First-principles data

According to r2SCAN, RbLaO<sub>2</sub> in R-3m, rhombohedral has a formation energy of -2.83 eV per atom.
At the r2SCAN+rVV10 level, alpha-B<sub>6</sub>O shows a formation energy of -0.76 eV per atom.
At the r2SCAN level, Nb32ON40 in Cm (no spin) shows a formation energy of -1.22 eV per atom.
According to r2SCAN, Zr<sub>16</sub>SiAs<sub>15</sub> in Im-3m, cubic has a formation energy of -1.25 eV per atom.
At the r2SCAN level, Ta<sub>3</sub>Au<sub>4</sub> in I4/mmm, tetragonal shows a formation energy of -0.06 eV per atom.
At the r2SCAN level, Li3TaO4 in P2/c shows a formation energy of -2.71 eV per atom.
According to HSE06, ZrSiO<sub>4</sub> in I4<sub>1</sub>/amd, tetragonal has a formation energy of -3.29 eV per atom. In experiments on ZrSiO4 (I41/amd), the formation enthalpy is -2034 kJ/mol, or -3.514 eV per atom.
At the r2SCAN level, FeCo<sub>4</sub>Ni<sub>4</sub> in I4/mmm, tetragonal shows a formation energy of -0.02 eV per atom.
According to r2SCAN, La2Au5Ge3 in Ibam has a formation energy of -0.65 eV per atom.
At the r2SCAN level, V2SnC MAX phase in P63/mmc shows a formation energy of -0.39 eV per atom.
According to r2SCAN, CaZnOS in P6<sub>3</sub>mc, hexagonal has a formation energy of -2.10 eV per atom.
According to r2SCAN, Sr<sub>2</sub>Ti<sub>3</sub>O<sub>8</sub> in C2/m, monoclinic has a formation energy of -3.38 eV per atom.
At the HSE06 level, ordered Ba<sub>0.25</sub>Sr<sub>0.75</sub>O in Pm-3m, cubic shows a formation energy of -2.67 eV per atom.
According to r2SCAN+rVV10, SrLa<sub>2</sub>Te<sub>4</sub> in I-42d, tetragonal has a formation energy of -1.93 eV per atom.
At the PBE0 level, K<sub>2</sub>NaAlAs<sub>2</sub> in Ibam, orthorhombic shows a formation energy of -0.67 eV per atom.
According to r2SCAN, Ge<sub>64</sub>F in P-43m, cubic (spin-paired calculation) has a formation energy of -0.03 eV per atom.
According to r2SCAN, Mg<sub>2</sub>ZnO<sub>3</sub> in P-3m1, trigonal has a formation energy of -2.51 eV per atom.
At the r2SCAN level, Sc<sub>5</sub>Co<sub>2</sub>Ir in I4/mcm, tetragonal shows a formation energy of -0.43 eV per atom.
According to r2SCAN, Sc<sub>30</sub>Ta<sub>6</sub>(CN)N<sub>35</sub> in Cm, monoclinic (spin-paired calculation) has a formation energy of -1.99 eV per atom.
According to r2SCAN, Zn<sub>4</sub>InGaO<sub>7</sub> in P6<sub>3</sub>/mmc, hexagonal has a formation energy of -1.77 eV per atom.
At the r2SCAN+rVV10 level, Pb<sub>5</sub>Bi<sub>2</sub>Te<sub>8</sub> in P-3m1, trigonal shows a formation energy of -0.41 eV per atom.
According to PBEsol, Ba<sub>3</sub>Ti<sub>2</sub>O<sub>6</sub> in I4/mmm, tetragonal has a formation energy of -2.94 eV per atom.
According to HSE06, NbV3O8 in Cm has a formation energy of -2.68 eV per atom.
According to r2SCAN, AgPd5Se8 in F-43m has a formation energy of -0.29 eV per atom.